Calculated properties

| compound | symmetry | functional | phonon-limited resistivity at 300 K [μΩ cm] | experiment |
|---|---|---|---|---|
| SmCuIn | P-62m | r2SCAN | 38 | - |
| Y2Ni2Sn | Immm | r2SCAN | 37 | - |
| CaGa4 | C2/m | r2SCAN | 37 | - |
| TaNbPt2 | Cmmm | PBEsol + spin-orbit coupling | 11 | - |
| delta-Ni2Al3 | P-3m1 | r2SCAN | 5 | - |
| Sc5SeS4 | R-3m | r2SCAN | 51 | - |
| HfTa3C4 | Pm-3m | PBEsol + spin-orbit coupling | 16 | - |
| CoGaAl | Pnma | r2SCAN | 18 | - |
| Mg2Rh4AlGe | P4/mmm | r2SCAN | 4 | - |
| Ti2ZnC | P6_3/mmc | r2SCAN | 28 | - |
| ThCu2Si2 | I4/mmm | PBEsol + spin-orbit coupling | 22 | - |
| MgPd7As2 | I4/mmm | r2SCAN | 14 | - |
| YCu4Al | Cmmm | r2SCAN | 11 | - |
| BaZnSn | P6_3/mmc | r2SCAN | 76 | - |
| SrNiSn3 | I4mm | PBEsol + spin-orbit coupling | 21 | - |
| HoZn2 | Imma | r2SCAN | 31 | - |
| BaIn4 | I4/mmm | r2SCAN | 27 | - |
| BaZn3 | Pmmn | r2SCAN | 44 | - |
| Y2AgS | Cmcm | r2SCAN | 41 | - |
| Heusler ScPd2Sn | Fm-3m | r2SCAN | 47 | resistivity = 86.38 μΩ cm (polycrystal, 300 K, ac van der Pauw four-probe) |
| IrTe2 | C2/m | r2SCAN | 30 | resistivity = 120 μΩ cm (polycrystal, 300 K, PPMS resistivity) |
| Ti2Ge | P-62m | r2SCAN | 36 | - |
| CrB-type ZrAl | - | r2SCAN | 29 | resistivity = 105 μΩ cm (293 K) |
| V7Si | I4/mmm | r2SCAN | 85 | - |